DFT results

## La3N5Ru(100) slab in P4/ncc
r2SCAN+rVV10 results
surface energy per unit area: 1.28 J m-2

## Ga3AlO6 in R3
hybrid DFT (HSE06) results
calculated band gap: 5.27 eV
expt.: Al0.5Ga1.5O3 (alloy, monoclinic beta, C2/m): band gap = 5.15 eV (film, XPS energy loss onset)

## B4MgTi(031) slab in Pmmm
DFT (r2SCAN) results
surface energy per unit area: 2.50 J m-2

## BaO8PdRb2V2 in P-1
the Bethe-Salpeter equation (on r2SCAN's bands) results
E_b^BSE (lowest singlet exciton): 1.847 eV
first bright exciton energy above S_1: 1181 meV
offset above S_1 of the lowest singlet exciton that is not optically dark: 1082 meV
total oscillator strength density of the lowest-lying bright exciton: 0.35 per nm³
polarization-maximized oscillator strength of the lowest bright excitonic transition: 1.1 per nm³
ΔE_ST: 435.1 meV

## Th2NiC2 in I4/mmm
DFT (r2SCAN) results
mass density: 10.38 g/cm3
energy of cohesion: 6.80 eV/atom
electronic DOS g(E_F): 0.26 per eV per atom

## Hf4N4Sc in I4/m
DFT (r2SCAN) results
net magnetic moment μ: 0.00 μB per atom

## Ge8Li6Mo3Nb4Ru8Zr in R3m, temperature: 300
Boltzmann equation in PET-MAD, on a structure that the potential relaxed and DFT didn't results
isotropic average of the lattice thermal conductivity κ_l at 300 K from MLP-based BTE calculations: 7.86 W m⁻¹ K⁻¹
isotropic average of κ_l at 300 K in the absence of isotopic disorder (MLFF-based Boltzmann transport calculation): 8.49 W m⁻¹ K⁻¹
average phonon linewidth as a percentage of frequency at 300 K from a BTE calculation with a machine learning potential (MLP): 0.53 %
off-diagonal fraction κ_OD/κ_L at 300 K (phonon Boltzmann transport, MLFF): 6.11 %
proportion of heat-carrying phonon scattering due to 4-phonon interactions at 300 K (Peierls-Boltzmann equation, machine-learning force field): 4.9 %
phonon mean free path at 50% cumulative lattice thermal conductivity at 300 K (BTE, machine-learning potential): 32.9 nm

## Ag2HgS4Ti in Pmn21
r2SCAN+rVV10 results
V/N: 23.0 A^3/atom

## In4Se3 in Pnnm, temperature: 600, bands: hse06, carriers: electrons, doping: 19
perturbation theory (r2SCAN) results
ε_∞ (AMSET input): 12.0

## Al3W5 in P-4m2
DFT (r2SCAN) results
net magnetic moment μ: 0.00 μB per atom

## O8SiTe2(11-2) slab in P2/c
DFT (r2SCAN) results
surface energy per unit area: 0.98 J m-2

## cubic O3SrTi(210) slab
DFT (r2SCAN) results
surface energy per unit area: 1.26 J m-2

## Ga8Ge in Fmmm
DFT (r2SCAN) results
V/N: 18.1 A^3/atom

## AgCu2PSe4 in I-42m, temperature: 300, mass of: Ag, mass: 23.0
Boltzmann equation in r2SCAN, with Ag's mass set to 23 results
average frequency-normalised phonon broadening at 300 K from Boltzmann transport in r2SCAN with a modified mass for one element: 8.47 %

## Cu8H in P-3m1
r2SCAN+rVV10 results
V/N: 10.3 A^3/atom

## N13Si4Ti7 in R-3m
DFT (r2SCAN) results
enthalpy of formation: -1.58 eV/atom

## BH4Pd5 in C2/m
DFT (r2SCAN) results
net magnetic moment μ: 0.00 μB per atom

## Ga7N6 in P3m1
DFT (r2SCAN) results
shear modulus G: 86 GPa
E: 221 GPa

## AsGe3P3 in Pnma
hybrid DFT (HSE06) results
decomposition energy (negative if stable): 4 meV per atom

## Ru2SnZr in Fm-3m, temperature: 300
Boltzmann equation in PET-MAD, on a structure that the potential relaxed and DFT didn't results
remark: without scattering by electrons
isotropic average of the lattice thermal conductivity κ_l at 300 K from MLP-based BTE calculations: 31.13 W m⁻¹ K⁻¹
lattice thermal conductivity along the most conductive direction at 300 K from the Boltzmann transport equation with a machine-learned potential: 31.13 W m⁻¹ K⁻¹
lowest principal lattice thermal conductivity (LTC) at 300 K from a phonon BTE calculation with a machine learning potential (MLP): 31.13 W m⁻¹ K⁻¹
max/min LTC anisotropy at 300 K (MLIP-BTE): 1.00
isotropic average of κ_l at 300 K in the absence of isotopic disorder (MLFF-based Boltzmann transport calculation): 45.76 W m⁻¹ K⁻¹
300 K lattice thermal conductivity (LTC) along a from the Peierls–Boltzmann equation using a machine-learned potential: 31.13 W m⁻¹ K⁻¹

## Pd4S(100) slab in P-421c
DFT (r2SCAN) results
remark: perhaps lowered by a distortion
surface energy per unit area: 1.20 J m-2

## Rb4Ge2Sb2OS7I2 in P1
hybrid DFT (HSE06) results
calculated smallest direct band-gap energy E_g,dir: 2.96 eV

## Be3Pd2Zr in P6/mmm, spin-orbit: if heavy
phonons alone in r2SCAN, at 300 K results
resistivity due to phonon scattering at 300 K, calculated with the r2SCAN functional and any correction for spin-orbit interaction: 39.85 μΩ·cm
r2SCAN electron mean free path at 300 K, including any spin-orbit correction: 3.5 nm

## O3ScV in Pnma
hybrid DFT (HSE06) results
calculated smallest direct band-gap energy E_g,dir: 2.77 eV
mass density: 4.66 g/cm3
decomposition energy (negative if stable): 49 meV per atom